1. ZnHg₃As₂Br₂ (Pc): r2SCAN cell volume per atom 32.8 Å3/atom
2. Cs2SnTe3 (C2/m): HSE06 cell volume per atom 50.7 Å3/atom
3. Zn₅(CN₂)₄(OH)F (Imm2): r2SCAN+rVV10 cell volume per atom 12.7 Å3/atom
4. GaSiTe (R-3m): optB86b-vdW cell volume per atom 27.0 Å3/atom
5. LiTi2Ru (Fm-3m): r2SCAN cell volume per atom 14.7 Å3/atom
6. ZnMg₄O₅ (I4/m): r2SCAN cell volume per atom 9.4 Å3/atom
7. GaBiTe₂ (R-3m): HSE06+D3 cell volume per atom 28.9 Å3/atom
8. NbScC₂ (R-3m): PBEsol cell volume per atom 11.5 Å3/atom
9. B1 gallium phosphide: r2SCAN cell volume per atom 16.8 Å3/atom [experiment: GaP (F-43m): volume = 20.24 Å³/atom (diffraction)]
10. SnRhZrLi (F-43m): r2SCAN+rVV10 cell volume per atom 16.6 Å3/atom
11. BeGaAsTe (P3m1): r2SCAN+rVV10 cell volume per atom 22.5 Å3/atom
12. CuAsTeSe (P2₁/m): r2SCAN+rVV10 cell volume per atom 24.9 Å3/atom